| Formula | Space group | Method | Calculated bandgap [eV] | experimental value |
|---|---|---|---|---|
| RbTlCu2O2 | P-4m2 | r²SCAN+U | 1.68 | - |
| tetragonal Zn2HgSe3 | No. 136 | HSE | 1.57 | - |
| tetragonal AlInTe2 | No. 122 | HSE | 1.64 | - |
| Hf2TiO6 | Pca21 | r²SCANh | 4.48 | - |
| tetragonal Al2In4AgLi5Te12 | No. 82 | r²SCAN | 1.89 | - |
| rhombohedral BS | - | HSE | 2.92 | band gap = 3.1 eV (rhombohedral layered r-BS, powder, 300 K, UV-visible absorption spectroscopy) |
| monoclinic Ag2LiSbSeS3 | No. 14 | HSE | 1.84 | - |
| 2H-TaLiS2 | No. 194 | HSE | 1.14 | - |